First-principles data

Calculations on Sc₅Rh₃S₁₂ (P1̄) with r²SCAN yield a heat of formation of -1.58 eV atom⁻¹.
Calculations on LaZnI (P3̄m1) with r2SCAN+rVV10 yield a heat of formation of -1.02 eV atom⁻¹.
With r²SCAN, we obtain for LiMgMn2Ni4 (P4/mmm) a heat of formation of -0.14 eV atom⁻¹.
Calculations on Cs₂RbAs₇ (P1) with r²SCAN yield a heat of formation of -0.45 eV atom⁻¹.
With r²SCAN, we obtain for Ag2MnO2 (R-3m) a heat of formation of -1.15 eV atom⁻¹.
Calculations on perovskite LuGaO₃ with HSE06 yield a heat of formation of -2.80 eV atom⁻¹.
Calculations on orthorhombic Sr₂Si with r²SCAN yield a heat of formation of -0.46 eV atom⁻¹. In the lab, it shows a formation enthalpy of -0.4115 eV/atom (powder, 298 K, Knudsen effusion mass spectrometry and weight loss).
Calculations on Ba4Fe4O9 (Pmmm) with r2SCAN+U yield a heat of formation of -2.24 eV atom⁻¹.
With HSE06, we obtain for CsPbF₃ (R3c) a heat of formation of -2.56 eV atom⁻¹.
Calculations on K₃Mn₄O₈ (C2/m) with r²SCAN yield a heat of formation of -2.00 eV atom⁻¹.
Calculations on RaBaZr₂O₆ (P4/mmm) with r²SCAN yield a heat of formation of -3.56 eV atom⁻¹.
Calculations on Na3In2Bi2Sb (Cmcm) with r2SCAN+rVV10 yield a heat of formation of -0.34 eV atom⁻¹.